crystal & symmetry & system & functional & result & measured \\
\hline
trigonal AlCu2FeO4 & P-31m & - & MACE-MPA-0 (machine-learned potential) & Hill shear modulus 55.58 GPa; Young's modulus (Voigt–Reuss–Hill average) 143.2 GPa; ω_max(Γ) of the simulation cell 681.8 cm-1; energy relative to the ordered P-3m1 structure 0.447 meV atom⁻¹; Poisson's ratio from the Hill-averaged bulk and shear moduli 0.289; isotropic aggregate VP 6.075 km s⁻¹ & - \\
NiCu6Al7 & P2/m & - & PBEsol & Hill shear modulus 39.35 GPa; Young's modulus (Voigt–Reuss–Hill average) 107.7 GPa; Poisson's ratio from the Hill-averaged bulk and shear moduli 0.369; isotropic aggregate VP 5.677 km s⁻¹; transverse wave speed cT in a polycrystalline solid 2.587 km s⁻¹; Debye temperature derived from elastic moduli 372.2 K & - \\
cubic La2SbTe & Fd-3m & - & PET-MAD-S 1.6 (machine-learned potential) & Hill shear modulus 25.31 GPa; Young's modulus (Voigt–Reuss–Hill average) 65.42 GPa; C11 128.6 GPa; C12 14.44 GPa; C44 13.64 GPa; Poisson's ratio from the Hill-averaged bulk and shear moduli 0.292 & - \\
trigonal Co2Ga2Ge & P-3m1 & - & PET-OMat-S (machine-learned potential) & Hill shear modulus 70.81 GPa; Young's modulus (Voigt–Reuss–Hill average) 181.7 GPa; C11 230.8 GPa; C12 107.6 GPa; C13 78.19 GPa; C33 266.4 GPa & - \\
tetragonal Pt7W & I4/mmm & - & MACE-MPA-0 (machine-learned potential) & Hill shear modulus 80.20 GPa; Young's modulus (Voigt–Reuss–Hill average) 218.9 GPa; C11 357.2 GPa; C12 221.8 GPa; C13 226.6 GPa; C33 358.1 GPa & - \\
cubic AgZnZr6 & Pm-3 & - & PET-OMat-S (machine-learned potential) & Hill shear modulus 48.37 GPa; Young's modulus (Voigt–Reuss–Hill average) 124.0 GPa; C11 203.0 GPa; C12 40.59 GPa; C44 33.73 GPa; Poisson's ratio from the Hill-averaged bulk and shear moduli 0.282 & - \\
orthorhombic Al4NP2Sb & Pmm2 & - & PET-MAD-S 1.6 (machine-learned potential) & Hill shear modulus 42.38 GPa; Young's modulus (Voigt–Reuss–Hill average) 108.9 GPa; Poisson's ratio from the Hill-averaged bulk and shear moduli 0.285; isotropic aggregate VP 6.525 km s⁻¹; transverse wave speed cT in a polycrystalline solid 3.577 km s⁻¹; Debye temperature derived from elastic moduli 443.8 K & - \\
cubic barium tin oxide & Pm-3m & pressure: 12 GPa & r2SCAN & Hill shear modulus 123.0 GPa; Young's modulus (Voigt–Reuss–Hill average) 309.7 GPa; C11 393.0 GPa; C12 125.0 GPa; C44 116.1 GPa & BaSnO3 (Pm-3m) at ambient pressure: Young's modulus 244 GPa (ceramic, 298 K, 95% dense); BaSnO3 (cubic, Pm-3m) at ambient pressure: shear modulus 99.9 GPa (ceramic, 298 K, about 95% dense) \\
trigonal BiGaHK & P3m1 & - & PBEsol & Hill shear modulus 14.90 GPa; Young's modulus (Voigt–Reuss–Hill average) 36.86 GPa; C11 66.07 GPa; C12 20.84 GPa; C13 10.98 GPa; C33 23.21 GPa & - \\
rhombohedral bismuth trisulfide & R-3c & - & MACE-MPA-0 (machine-learned potential) & Hill shear modulus 8.23 GPa; Young's modulus (Voigt–Reuss–Hill average) 22.99 GPa; C11 42.49 GPa; C12 34.27 GPa; C13 32.08 GPa; C33 55.65 GPa & Bi2S3 (Pnma): Young's modulus 41.5 GPa \\
monoclinic AgCoRu6 & P2/m & - & SevenNet-l3i5 (machine-learned potential) & Hill shear modulus 67.03 GPa; Young's modulus (Voigt–Reuss–Hill average) 183.6 GPa; Poisson's ratio from the Hill-averaged bulk and shear moduli 0.370; isotropic aggregate VP 5.338 km s⁻¹; transverse wave speed cT in a polycrystalline solid 2.428 km s⁻¹; Debye temperature derived from elastic moduli 337.2 K & - \\
CaFeIrGe2 & F222 & F222 order & PET-OMat-S (machine-learned potential) & Hill shear modulus 54.42 GPa; Young's modulus (Voigt–Reuss–Hill average) 139.0 GPa; ω_max(Γ) of the simulation cell 289.3 cm-1; energy relative to the ordered I-4m2 structure -7.483 meV atom⁻¹; Poisson's ratio from the Hill-averaged bulk and shear moduli 0.277; isotropic aggregate VP 4.638 km s⁻¹ & - \\
monoclinic CoRh5Sn4Y4 & Pm & - & PET-OMat-S (machine-learned potential) & Hill shear modulus 48.97 GPa; Young's modulus (Voigt–Reuss–Hill average) 127.5 GPa; Poisson's ratio from the Hill-averaged bulk and shear moduli 0.302; isotropic aggregate VP 4.575 km s⁻¹; transverse wave speed cT in a polycrystalline solid 2.438 km s⁻¹; Debye temperature derived from elastic moduli 297.7 K & - \\
trigonal CuNi2Rh3 & P3m1 & - & PET-OMat-S (machine-learned potential) & Hill shear modulus 83.84 GPa; Young's modulus (Voigt–Reuss–Hill average) 220.9 GPa; C11 342.3 GPa; C12 147.1 GPa; C13 128.3 GPa; C33 327.7 GPa & - \\
orthorhombic B4Cr2Mn & Immm & - & MACE-MPA-0 (machine-learned potential) & Hill shear modulus 207.3 GPa; Young's modulus (Voigt–Reuss–Hill average) 501.2 GPa; Poisson's ratio from the Hill-averaged bulk and shear moduli 0.209; isotropic aggregate VP 9.579 km s⁻¹; transverse wave speed cT in a polycrystalline solid 5.810 km s⁻¹; Debye temperature derived from elastic moduli 963.4 K & - \\
LiCaFeO3 & C2 & - & PET-OMat-S (machine-learned potential) & Hill shear modulus 54.73 GPa; Young's modulus (Voigt–Reuss–Hill average) 139.1 GPa; ω_max(Γ) of the simulation cell 541.6 cm-1; Poisson's ratio from the Hill-averaged bulk and shear moduli 0.271; isotropic aggregate VP 6.903 km s⁻¹; transverse wave speed cT in a polycrystalline solid 3.869 km s⁻¹ & - \\